Simulation summary

Compound  Symmetry  Case  Method  Result  observed
Fe2PtPd (110) surface  #47  8.8-Å-thick slab  GGA-PBE  mean distance to the nearest neighbour 2.630 Å; distance between the film's outermost nuclei 6.625 Å; shortest distance between two atoms 2.611 Å  -
B19 MoIr  Pmma  (001) surface, 9.7 Å film  r²SCAN  density of states within about 0.2 eV of the Fermi level 0.902 states/eV per atom  -
rhombohedral tetraaluminium tricarbide (11-20) surface  -  8.4-Å-thick slab  GGA-PBEsol  electron affinity 3.86 eV  -
lead monoselenide (PbSe)  #63  2D form, N = 4 layers  HSEsol  computed band gap 1.35 eV  bulk PbSe (phase not stated): band gap = 0.26 eV (298 K, direct, at L, optical absorption)
In3Al2As2Sb3  #44  -  GGA-PBE  formation energy -0.18 eV/atom  -
chalcopyrite silver aluminum diselenide (110) surface  -  10.4-Å-thick slab  GGA-PBEsol  electron affinity 4.15 eV  -
H2Al2S3O  -  2D form  GGA-PBEsol  height between the outermost atoms 5.449 Å; lattice constant a 3.255 Å; lattice constant b 4.991 Å; mean distance from O to its nearest neighbour 1.789 Å; mean distance from S to its nearest neighbour 1.677 Å  -
bridgmanite (magnesium metasilicate)  -  -  GGA-PBEsol  lattice constant a 4.944 Å; lattice constant b 6.917 Å; lattice constant c 4.789 Å; density 4.072 g/cm³; mean distance to the nearest neighbour 1.839 Å; shortest distance between two atoms 1.789 Å  a = 4.776, b = 4.928, c = 6.897 Å (orthorhombic distorted perovskite, single crystal, 300 K, single-crystal XRD in DAC, on the paper's own axes), density = 4.11 g/cm³ (perovskite, 298 K)